{"compound": "Ba₂DyBiO₆", "space_group": "Fm-3m", "method": "HSE", "remark": "4f levels left out", "computed least direct gap [eV]": 3.97}
{"compound": "NaOH", "space_group": "P2₁", "method": "HSE", "computed least direct gap [eV]": 5.78}
{"compound": "KLuSnO₄", "space_group": "Pmc2₁", "method": "HSE", "computed least direct gap [eV]": 4.17}
{"compound": "CsGdTe₄", "space_group": "P4/nbm", "method": "r2SCAN+rVV10", "computed least direct gap [eV]": 0.62}
{"compound": "Li₂PtO₃", "space_group": "C2/m", "expt.": "band gap = 2.3 eV (UV-visible reflectance)", "method": "HSE", "computed least direct gap [eV]": 3.81}
{"compound": "TlAlSi₃P₄", "space_group": "Cm", "method": "HSE", "computed least direct gap [eV]": 1.35}
{"compound": "GaAlS₃", "space_group": "R-3m", "method": "HSE06+D3", "computed least direct gap [eV]": 2.96, "energy above competing phases [meV/atom]": 28}
{"compound": "CsTlF₂", "space_group": "P2₁/m", "method": "r2SCAN+rVV10", "computed least direct gap [eV]": 3.81}
{"compound": "Pb₂AlSbO₆", "space_group": "Fm-3m", "method": "HSE", "computed least direct gap [eV]": 4.02}
{"compound": "CuBe₂GaSe₄", "space_group": "I-42m", "method": "HSE06+D3", "computed least direct gap [eV]": 3.04, "density [g/cm³]": 5.19, "energy above competing phases [meV/atom]": 26}
{"compound": "Cs₄PbCl₆", "space_group": "R-3c", "expt.": "optical gap = 4.37 eV (optical absorption)", "method": "r2SCAN+rVV10", "computed least direct gap [eV]": 4.56}
{"compound": "RbNaLi4Sb2", "space_group": "R-3m", "method": "HSE", "computed least direct gap [eV]": 1.21}
{"compound": "NdThP3Se", "space_group": "P2/m", "method": "r²SCAN", "remark": "4f levels left out", "computed least direct gap [eV]": 0.21}
{"compound": "AgCuZnI4", "space_group": "I-4", "method": "HSE", "computed least direct gap [eV]": 3.00}
{"compound": "NaTl₂CoCl₆", "space_group": "Fm-3m", "method": "HSE", "computed least direct gap [eV]": 2.75}
{"compound": "K₂CuScCl₆", "space_group": "R3", "method": "rev-vdW-DF2", "computed least direct gap [eV]": 2.29}
{"compound": "Cs₂PdCl₄", "space_group": "P4/mmm", "method": "HSE", "computed least direct gap [eV]": 3.36}
{"compound": "Cd₃S₂F₂", "space_group": "P4₂/nmc", "method": "HSE", "computed least direct gap [eV]": 2.20}
{"compound": "ThGeF₈", "space_group": "P4/nbm", "method": "HSE", "computed least direct gap [eV]": 5.07}
{"compound": "sillimanite (Al₂SiO₅)", "expt.": "band gap = 9.1 eV (single crystal, XPS valence edge plus core-level electron energy loss onset)", "method": "r²SCAN", "computed least direct gap [eV]": 6.12}
{"compound": "LuAgTe2", "space_group": "P3m1", "method": "HSE", "computed least direct gap [eV]": 2.45}
{"compound": "CuAlSiSe₄", "space_group": "I-4", "method": "HSE", "computed least direct gap [eV]": 2.23}
{"compound": "Li2ZnGeO4", "space_group": "I-4", "method": "HSE", "computed least direct gap [eV]": 5.03}
{"compound": "brannerite-type ThTi₂O₆", "method": "HSE", "computed least direct gap [eV]": 4.95}
{"compound": "Li2BeSiTe4", "space_group": "I-4", "method": "r²SCAN", "computed least direct gap [eV]": 2.32}
{"compound": "ordered BaSe₀.₅S₀.₅", "space_group": "R-3m", "method": "HSE", "computed least direct gap [eV]": 3.14}
{"compound": "ilmenite-type LiTaO₃", "expt.": "LiTaO3 (R3c): smallest direct gap = 4.9 eV (298 K)", "method": "r²SCAN", "computed least direct gap [eV]": 5.03}
{"compound": "CaHgO2", "space_group": "R-3m", "method": "r²SCAN", "computed least direct gap [eV]": 3.33}
{"compound": "MgSb2O4", "space_group": "P42/mbc", "method": "r²SCAN", "computed least direct gap [eV]": 2.82}
{"compound": "Sc₂CO", "space_group": "R-3m", "method": "HSE06+D3", "computed least direct gap [eV]": 0.93, "density [g/cm³]": 4.25, "energy above competing phases [meV/atom]": -63}
{"compound": "SrGaSiH", "space_group": "P3m1", "method": "HSE", "computed least direct gap [eV]": 1.73}